Calculated properties

With PBEsol, we obtain for Hf2MnCo [No. 123] a cell volume per atom of 14.9 Å³ per atom.
With PBEsol+U, we obtain for Rb2MnHgF6 [No. 225] a maximum atom-resolved spin moment of 4.620 μB.
With WC, we obtain for the (110) facet of B2 MgSc (thickness t = 5.0 Å) (remark: doubtful) a Fermi-level density of states of 1.704 states/eV per atom.
Calculations on ordered Sn0.5Ge0.5S2 [No. 88] with PBE+D3(BJ) yield a density ρ of 3.716 g/cm^3, an average nearest-neighbor distance ⟨dNN⟩ of 2.278 Å, a cell length a of 5.131 Å, a c-axis length of 21.70 Å, a mean nearest-neighbour (NN) distance of germanium for a coordination number of 4 of 2.247 Å and a mean nearest-neighbour (NN) distance of tin for a coordination number of 4 of 2.432 Å.
Calculations on a neutral Nb vacancy (V_Nb) in HfNbCN [No. 160] (supercell of 28 atoms) with PBEsol yield a mean outward displacement of first-shell atoms from the defect site of 0.071 Å and a maximum host-atom displacement of 0.118 Å.
With PBEsol, we obtain for the (110) facet of ordered Ta0.5Nb0.5C [No. 123] (thickness t = 6.6 Å) an E_vac − EF of 3.52 eV.
Calculations on a slab model of the (110) surface of ScNbGa2 (~8 Å thick) with PBEsol yield a near-Fermi-level density of states (DOS, window half-width ≈ 0.2 eV) of 0.766 states/eV per atom.
With r2SCAN, we obtain for Tl substituting for Cd in H2CdO2 [P-3m1] (1 in 9) a computed largest spacing between adjacent energy levels near the Fermi level of 1.265 eV and a computed energy gap between occupied and unoccupied states of 0.000 eV. In the lab, H2CdO2 (P-3m1) shows a band gap of 4.45 eV (nanostructure, 40 nm, optical absorption).
Calculations on NiAl2O4 [Fd-3m] with PBEsol (remark: doubtful) yield a near-Fermi-level density of states (DOS, window half-width ≈ 0.4 eV) of 0.415 states/eV per atom and a spin polarization near EF of -99.90 %.
With r2SCAN+rVV10, we obtain for Sn replacing In (Sn_In) (site 1 of 3) in ordered In0.75Ga0.25S [No. 156] (1 out of 12) (remark: doubtful: it includes the strain energy of another functional's geometry) a ΔE_sub of 1.68 eV.
Calculations on the (010) facet of Ti3MoN2 [No. 44] (thickness t = 8.3 Å) with r2SCAN yield an E_vac − EF of 3.58 eV.
With PBEsol, we obtain for the (11-20) surface of Cu2GaAlO4 [P-3m1] (7.3 Å film) a VBM depth below vacuum of 4.75 eV.
With PBEsol, we obtain for the (111) facet of L12 ScPd3 (thickness t = 9.1 Å) a computed band gap Eg of 0.00 eV.
Calculations on the (010) facet of Sr2PdZnSi6 [No. 8] (thickness t = 8.8 Å) with WC (remark: doubtful) yield a near-Fermi-level density of states (DOS, window half-width ≈ 0.2 eV) of 0.307 states/eV per atom.
With PBE, we obtain for the (110) facet of chalcopyrite BeSiN2 (thickness t = 10.1 Å) a surface energy γ of 2.41 J/m^2.
Calculations on the (0001) surface of Si3As3N [P63/m] (5.7 Å film) with r2SCAN yield a VBM depth below vacuum of 5.56 eV.